First-principles data

Task: estimate the LDA result for Cu4O3 in I41/amd (+3.6% biaxial strain in the (001) plane).
Answer: a-axis length 5.937 Å, c-axis lattice parameter 9.334 Å, density 6.101 g/cc, average nearest-neighbor distance ⟨dNN⟩ 1.842 Å, shortest O–neighbor distance in the first coordination shell 1.807 Å and d_max from O to its first coordination shell 1.975 Å
As measured, unstrained Cu4O3 (I41/amd) has a = 5.837, c = 9.932 Å (diffraction). As measured, unstrained Cu4O3 (paramelaconite, tetragonal, I41/amd) has a density of 6.04 g/cm³.

Q: What does PBE give for titanium yttrium aluminum oxide (TiYAl2O6) in R32 (remark: doubtful: it includes the strain energy of another functional's geometry)?
A: The E_form is -2.94 eV per atom.